Li2NbPO6 [R3]; SevenNet-l3i5 (machine-learned potential); mean atomic volume 10 Å^3/atom
CuPt-ordered InAs0.5Sb0.5, (10-10) in-plane biaxial strain of +0.75%; DFT (PBEsol); elastic strain energy 0.917 meV/atom; avg. in-plane stress (+ = tension) 0.637 GPa
kesterite copper zinc tin sulfide; RPBE (remark: doubtful: it includes the strain energy of another functional's geometry); enthalpy of formation -0.4 eV per atom; vs lab value: formation enthalpy = -467.6 kJ/mol
cubic RbGeBr3 [Pm-3m]; TPSS; calculated energy band gap 0.8 eV; vs lab value: RbGeBr3 (perovskite): band gap = 2.74 eV
ordered Al0.25In0.75P [P-43m]; DFT (PBE); lowest Γ-point phonon frequency excluding acoustic modes (imaginary reported as negative) 64.56 1/cm
GdNi2Si3 [I4/mmm]; PBE+U; magnetic moment 1.2 μB/atom
In3Ga2P3As2 [Imm2]; SevenNet-l3i5 (machine-learned potential); mean atomic volume 25 Å^3/atom
Ga3AlN4 [Pm]; r2SCAN meta-GGA; calculated energy band gap 2.9 eV; vs lab value: Al0.25Ga0.75N (alloy): optical gap = 4.2 eV (film, nanostructure, 10 K, approximate absorption edge, waveguide layer in GaN quantum dot heterostructure, photoluminescence excitation)
MgCu2SnS4 [I-4], uniaxial strain ∥ [001]: +1.5%; GLLB-SC; direction-averaged hole mass mh (harmonic mean) 0.448 m_0
L12 FeNi3 [Pm-3m], (001) in-plane biaxial strain of -1%; CHGNet 0.3.0 (machine-learned potential); elastic strain energy 0.800 meV/atom; avg. in-plane stress (+ = tension) -1.152 GPa
RbF [Fm-3m], +2% uniaxial strain along [110]; DFT-LDA; lowest Γ-point phonon frequency excluding acoustic modes (imaginary reported as negative) 166.8 1/cm; direction-averaged optical dielectric constant 2.224; long-wavelength index of refraction (isotropic average) 1.492; vs lab value: unstrained RbF (Fm-3m): electronic permittivity = 1.94, refractive index = 1.396 (at 589 nm, 298 K)
KLaRu2S6 [P4/mmm]; DFT (PBE); density 4.580 g/cm^3; mean nearest-neighbor separation 2.513 Å; unit-cell edge length a 4.650 Å; unit-cell parameter c 9.599 Å; average distance from the S site to its 2 nearest neighbors 2.399 Å
Sn2Ge2SSe3 [Pm]; rev-vdW-DF2; mean atomic volume 25 Å^3/atom
SnNb2O6 [R3]; MACE-MPA-0 (machine-learned potential); mean atomic volume 14 Å^3/atom; vs lab value: SnNb2O6 (C2/c): volume = 12.87 Å³/atom (diffraction)
SmSbTe [P4/nmm]; WC; density of electronic states g(E) within roughly 0.2 eV on either side of the Fermi level 2.691 states/eV per atom; near-EF spin polarization 81.96 %; largest on-site spin moment 5.455 μ_B
MoCr2Si6 [C222], (001) in-plane biaxial strain of -1.6%; DFT (PBE); unit-cell edge length a 4.433 Å; length of lattice vector b 7.631 Å; unit-cell parameter c 6.498 Å; density 5.567 g/cm^3; mean nearest-neighbor separation 2.484 Å; minimum distance from Si to its nearest neighbors 2.457 Å
high quartz (silicon dioxide), (0001) in-plane biaxial strain of -1%; DFT (PBEsol); mean atomic volume 14 Å^3/atom; vs lab value: unstrained SiO2 (P6222): volume = 13.23 Å³/atom (diffraction)
Ba2CeMoS6 [P4/mmm]; LAK (remark: doubtful); magnetic moment 0.2 μB/atom
LiBi8InTe14 [P2/m], uniaxial strain ∥ [010]: -3%; PBE+D3(BJ); unit-cell edge length a 7.584 Å; length of lattice vector b 4.244 Å; unit-cell parameter c 23.76 Å; density 7.774 g/cm^3; mean nearest-neighbor separation 3.033 Å; minimum distance from Bi to its nearest neighbors 3.010 Å
MoReS2Se2, ultrathin sheet, biaxial in-plane strain ε = +1.5%; DFT (PBEsol); mean nearest-neighbor separation 2.423 Å; vertical distance between the top and bottom atoms 3.378 Å; minimum distance from Se to its nearest neighbors 2.500 Å; maximum distance from Se to its first-shell neighbors 2.574 Å
wurtzite GaP [P63mc]; DFT-LDA; mean atomic volume 20 Å^3/atom; vs lab value: GaP (F-43m): volume = 20.24 Å³/atom (diffraction)
Sn2SbI [P-6m2]; DFT (PBEsol) (remark: doubtful: differences from other cells or methods may come from unequal k-meshes, smearings or other settings); G_VRH 16.14 GPa; aggregate Young's modulus Y (VRH) 41.94 GPa; single-crystal elastic constant C11 45.95 GPa; single-crystal elastic constant C12 21.91 GPa; single-crystal elastic constant C13 29.87 GPa; single-crystal elastic constant C33 70.14 GPa
PdNiSn8 [C222]; DFT (PBEsol); mean atomic volume 23 Å^3/atom
Ca2MgMoO6 [I4/m]; PET-OMat-S (machine-learned potential); mean atomic volume 12 Å^3/atom